1. Ba3La2S6 [I4/mmm]: PET-OMAD-S (machine-learned potential) (remark: without LO-TO splitting) highest Γ-point phonon frequency 326 1/cm
2. AlB7As8 [Fmm2]: r2SCAN+D3(BJ) ΔHf 0.39 eV atom⁻¹
3. Ge2C3 [#160], (0001) in-plane biaxial strain of -1%: rVV10 DOS near EF (about ±0.2 eV) 0.155 states/eV per atom, energy difference ΔE with respect to the unstrained lattice 2.306 meV/atom, average in-plane stress (tensile positive) -3.569 GPa
4. CoPt2Ni [#65], (010) in-plane biaxial strain of -1%: DFT-PBE net magnetization 0.85 μB/atom
5. Ga2SeS, sheet, +2% biaxial strain in its plane: CHGNet 0.3.0 (machine-learned potential) energy difference ΔE with respect to the unstrained lattice 3.706 meV/atom, average in-plane stress (tensile positive) 0.927 N/m
6. PtNi3TiSi [#156]: DFT-PBEsol DOS near EF (about ±0.4 eV) 0.716 states/eV per atom
7. Ru7Ag3 [#187]: DFT-r2SCAN calculated E_gap 0.00 eV
8. GeSnS3Se [#156], -4.5% equibiaxial strain in (0001), other strain components zero: DFT-HSE06 (remark: doubtful: the gap is so narrow that the bands may be crossed or inverted) calculated direct band gap 1.235 eV
9. HfZrTi2O8 [#47], (001) in-plane biaxial strain of +2%: DFT-PBE (remark: doubtful) effective mass of electrons 1.04 m_0
10. Y2ZnSe4 [#156], under 1.5 GPa: DFT-PBEsol average volume per atom 29.9 Å^3/atom
11. Hf4AlN3 [#194]: DFT-PBE ΔHf -1.54 eV atom⁻¹
12. HfSi3O8 [#12]: HSE06@PBE calculated E_gap 5.51 eV
13. BiGa2AlP4 [#6]: GFN1-xTB (tight binding) incompressibility 57 GPa
14. WS2 [P63/mmc], +4.5% uniaxial strain along [1-100]: r2SCAN+rVV10 energy difference ΔE with respect to the unstrained lattice 25.11 meV/atom, uniaxial stress σ (positive in tension) 9.566 GPa
15. wurtzite aluminum phosphide, uniaxial [1-100] strain of +1%: GFN1-xTB (tight binding) average volume per atom 21.6 Å^3/atom
16. B20 ruthenium monosilicide: PET-OMat-S (machine-learned potential) incompressibility 192 GPa
17. TaVO5 [#8]: DFT-PBEsol shortest bond length from Ta to its first coordination sphere 1.860 angstrom, maximum first-shell bond length around tantalum 2.123 angstrom
18. Cs2PdC2 [#164]: DFT-PBEsol lowest optical phonon frequency at Γ (imaginary shown as negative) 26.75 1/cm, average electronic part of the relative permittivity 5.392, directionally averaged long-wavelength refractive index 2.322
19. zirconium tetrachloride [#13]: PBE+D2 average volume per atom 28.2 Å^3/atom [experimental value: volume 27.82 Å³/atom (diffraction)]
20. rutile titanium dioxide: DFT-HSE06 calculated direct band gap 3.436 eV [experimental value: smallest direct gap 3.2 eV (rutile)]
21. cubic barium zirconate, [001] axis strained by +2.4%, remaining dimensions unchanged: PBE0@PBE calculated E_gap 5.64 eV [experimental value: unstrained BaZrO3 (perovskite, Pm-3m): band gap 5.0 eV (powder, optical spectroscopy)]
22. SrPbZr2O6 [Pmm2]: DFT (LDA) (remark: without LO-TO splitting) highest Γ-point phonon frequency 762 1/cm
23. ScCu2InO4 [#10], (001) in-plane biaxial strain of +1%: DFT-PBE energy difference ΔE with respect to the unstrained lattice 1.371 meV/atom, average in-plane stress (tensile positive) 1.774 GPa
24. NaPd3 [#139]: DFT-PBEsol lattice parameter along the a axis 3.940 angstrom, lattice parameter c 7.913 angstrom, density 9.250 g/cm³, avg. NN distance rNN 2.786 angstrom, shortest bond length from Pd to its first coordination sphere 2.786 angstrom, maximum first-shell bond length around palladium 2.792 angstrom
25. HfSiO4 [F-43m]: MACE-MPA-0 (machine-learned potential) (remark: without LO-TO splitting) highest Γ-point phonon frequency 1001 1/cm [experimental value: HfSiO4 (I41/amd): highest zone-centre phonon 1022 cm⁻¹ (powder, Raman spectroscopy)]
26. InGa2P2Sb [#156]: PBE+D3 lowest optical phonon frequency at Γ (imaginary shown as negative) 38.83 1/cm
27. CdZnSe2 [#160]: DFT-PBE (remark: without LO-TO splitting) highest Γ-point phonon frequency 199 1/cm
28. HfTaCSi [#160]: DFT-PBEsol DOS near EF (about ±0.2 eV) 0.558 states/eV per atom, Fermi-surface average of vF 4.563 10⁵ m/s
29. hexagonal Mn5Si3 [#193]: vdW-DF-C09 net magnetization 0.00 μB/atom
30. HfSSe [#156]: MACE-MPA-0+D3(BJ) (machine-learned potential) Hill-averaged shear modulus GH 25.04 GPa, Young's modulus (Voigt–Reuss–Hill average) 60.95 GPa, C11 132.4 GPa, C12 22.54 GPa, C13 7.53 GPa, C33 39.82 GPa
31. Ni6CSi2 [#189]: DFT-PBEsol average volume per atom 9.9 Å^3/atom
32. TaAl [P4/mmm]: DFT-PBEsol average volume per atom 16.4 Å^3/atom